Computed values

DFT-PBE gives Co2NiSn2S2 in C2/m (-2.25% biaxial strain in the (001) plane, other dimensions held) an average nearest-neighbor distance ⟨d_NN⟩ of 2.303 Å, a minimum first-shell distance around Co of 2.165 Å and a first-shell Co bond distance (max.) of 2.165 Å. DFT-PBE gives LaPdGa6 in P4/mmm a cell volume per atom of 19.6 A^3/atom. PET-MAD-S 1.6 (machine-learned potential) predicts that Li5AgCl6 in P-3m1 (-4.5% uniaxial strain along [1-100], other dimensions held) has a total energy per atom referenced to zero strain of 7.467 meV per atom and an axial stress under uniaxial loading (tensile positive) of -3.184 GPa. PET-OMat-S (machine-learned potential) gives Y2GaN3 in I4/mmm a formation energy from the elements of -1.08 eV atom⁻¹. PET-OMat-S (machine-learned potential) predicts that Ga4PAs2Sb in Pm has a bulk modulus K of 58 GPa. DFT-PBEsol gives stephanite (Ag5SbS4) (-1% biaxial strain in the (010) plane) a lattice parameter along the a axis of 7.612 Å, a b of 12.28 Å, a lattice parameter c of 8.475 Å, a ρ_calc of 6.617 g/cc, an average nearest-neighbor distance ⟨d_NN⟩ of 2.476 Å and a minimum first-shell distance around S of 2.456 Å. Measurements on Ag5SbS4 (Cmc21) find a = 7.84, b = 12.47, c = 8.54 Å (diffraction, on the paper's own axes). Measurements on unstrained Ag5SbS4 (stephanite, Cmc21) find a density of 6.2 g/cm³. DFT-PBE predicts that SrPbZrTiO6 in F-43m (remark: doubtful) has a hole conductivity effective mass (directional harmonic mean) of 1.484 m0. DFT-PBEsol predicts that δ-tungsten carbide (+3.6% shear strain between [1-100] and [11-20]) (remark: without LO-TO splitting) has a highest Γ-point phonon frequency of 628 1/cm.